Simulation summary

* CdZnSe₂ (P4̄m2, tetragonal): HSE06+D3 computed energy gap 1.9 eV; vs experimental value: CdZnSe2 (alloy, F-43m): band gap 2.1 eV (experimental value quoted from Adachi's 2009 compilation)
* CsTi₉AlSn₂Sb₄ (P6̄m2, hexagonal): r²SCAN+rVV10 volume 23 A^3/atom
* Li₄BaZn(010) (Pmmm, orthorhombic): RPBE RPBE adsorption energy of N -1.11 eV
* Y2Th3N6 (C2/m): r2SCAN meta-GGA shear modulus G 60 GPa, Young's modulus of elasticity 155 GPa
* MnAlSi (P4/nmm), (111) surface: r2SCAN meta-GGA (remark: on (111), N next to Al and Si, H to Mn) r2SCAN dissociative adsorption energy of NH₃ (adjacent fragments) -1.02 eV
* HfAl₄C₄ (P3̄m1, trigonal): HSE06 hybrid DFT computed energy gap 0.4 eV
* Li₄CaMg₂Ge₂N₆(11̄0) (P1̄, triclinic): r2SCAN meta-GGA E_surf 1.1 J/m²
* Ag3SbO4 (P4122), (110) surface: r2SCAN meta-GGA E_surf 0.7 J/m²
* Cs₂Cd₂O₃ (P2₁/m, monoclinic): r2SCAN meta-GGA volume 22 A^3/atom
* Sc24GeTe12S23 (Pmm2): HSEsol ρ 3.88 g/cm3
* RbKW₂O₆ (Fm3̄m, cubic): r2SCAN meta-GGA shear modulus G 140 GPa, Young's modulus of elasticity 348 GPa
* Sr2Ga2O5 (P21/c), (11-1) surface: r2SCAN meta-GGA E_surf 0.9 J/m²